Calculated properties

With PBEsol, we obtain for the point defect As_{Sb}× (site 3 of 5) in Al3 As1 Ga3 Sb5 (#1) (vs. pure elements, 24 atoms/cell) (remark: doubtful: it includes the strain energy of another functional's geometry) an energy of formation of -0.70 eV. Calculations on the point defect V_{Al}× (next to 4 P) in ordered AlP0.75As0.25 (#38) ((001)-oriented, in-plane biaxial strain of -1.2%, supercell size 32 atoms) with SCAN (remark: doubtful: the moment doesn't fit the electron count, so bands are partly filled on this k-mesh) yield a total spin magnetic moment of the cell of 1.889 μ_B and a highest spin moment of any atom of 0.238 μ_B. With PBEsol, we obtain for the (010) surface of Ir1 O4 Ru1 (#65) (d_slab = 12.6 Å) a work function φ of 5.89 eV. Calculations on In1 O6 Sc2 Y1 (#146) with PBEsol yield a CBM effective mass of 0.53 m0. Calculations on As1 Na6 P1 S4 Se4 (#1) with revTPSS yield a CBM effective mass of 0.51 m0. Calculations on InAlPAs (Pmm2) (under -1.5% of biaxial strain in the (001) plane ({001} on the underlying tetragonal axes)) with PBE yield an a-axis length of 4.044 Å, a cell parameter along the b axis of 4.072 Å and a lattice constant c of 5.931 Å. Calculations on LaYTa2O8 (C2) with MACE-MPA-0 (machine-learned potential) yield an incompressibility of 138 GPa. Calculations on a (10-10) surface slab of Ga1 Sb1 (thickness ~8 Å, As replacing the outermost Sb atoms) with PBE0@PBE yield a computed energy gap of 1.93 eV. With PBEsol, we obtain for the (010) surface of AgS (C2/c) (8.5 Å film) a work function φ of 5.16 eV. Calculations on Mo1 O8 Ti1 V2 (#2) with RPBE yield a magnetic moment per atom of 0.30 μB per atom. With PET-MAD-S 1.6 (machine-learned potential), we obtain for Ge1 N8 Si3 Zr2 (#6) (remark: doubtful: the cell and its end members may not have kept one structure) a Ge3Si3N8–Zr3Si3N8 mixing energy (Pm endmembers as reference) of -10.94 meV per atom. With optB88-vdW, we obtain for the point defect P_{C} (next to 3 Nb and 1 Si) in C2 Nb1 Si1 (#160) (1 out of 14) a density of electronic states g(E) within roughly 0.4 eV on either side of the Fermi level of 0.415 states/eV per atom. With rVV10, we obtain for the point defect Ru_{Th}× in Ge2 Ru2 Th1 (#139) (calculated in a cell of 25 atoms) a density of electronic states g(E) within roughly 0.4 eV on either side of the Fermi level of 0.522 states/eV per atom. With PBE+D3(BJ), we obtain for Ga1 In1 S1 Se1 (#160) a C13 of 12.05 GPa, a C33 of 37.01 GPa and a C44 of 11.02 GPa. Calculations on the point defect V_{O}× (site 5 of 6) in Mg1 O3 Zn2 (#156) (calculated in a cell of 36 atoms) with r2SCAN yield an average outward relaxation of the first-neighbor shell around the defect of -0.219 Å and a maximum host-atom displacement Δr_max of 0.316 Å. With r2SCAN, we obtain for scheelite-type BaWO4 an isotropic shear modulus μ (Hill approximation) of 26.27 GPa, a modulus of elasticity (Hill average) of 69.26 GPa, a C11 of 99.08 GPa, a C12 of 57.44 GPa, a C13 of 44.29 GPa and a C33 of 85.59 GPa. Calculations on hcp Ru with PBEsol yield a cell volume per atom of 13.3 Å^3/atom. In the lab, it shows a volume of 13.55 Å³/atom (diffraction). With SCAN, we obtain for the (001) surface of Mo1 Ta2 (#69) (d_slab = 6.8 Å) (remark: doubtful: it includes the strain energy of another functional's geometry) a surface energy per unit area of 2.75 J/m^2. With PBE, we obtain for the (010) surface of Al1 In1 N4 Sc1 Y1 (#8) (d_slab = 8.8 Å) a computed energy gap of 1.32 eV. With HSE06@PBE, we obtain for SnGeSeTe (R3m) a computed energy gap of 0.26 eV. With LDA, we obtain for 3R-MoSSe a computed energy gap of 0.76 eV. Experiment gives MoSSe (Janus 1H monolayer, P3m1) an optical gap of 1.75 eV (monolayer, 77 K, photoluminescence). With PBEsol, we obtain for the (100) surface of O8 Pb1 Sn3 (#65) (d_slab = 10.2 Å) a surface energy per unit area of 1.12 J/m^2. With HSE06@PBE, we obtain for ordered W0.5Mo0.5Se2 (#51) a computed energy gap of 1.20 eV. In the lab, W0.5Mo0.5Se2 (monolayer, P63/mmc) shows an optical gap of 1.57 eV (monolayer, 300 K, photoluminescence). With PBE, we obtain for the (111) surface of Mo (Im-3m) (5.4 Å film) (remark: doubtful: it includes the strain energy of another functional's geometry) a surface energy per unit area of 3.12 J/m^2. In the lab, Mo (Im-3m) shows a mean surface energy of 1.96 J/m² (at melting point).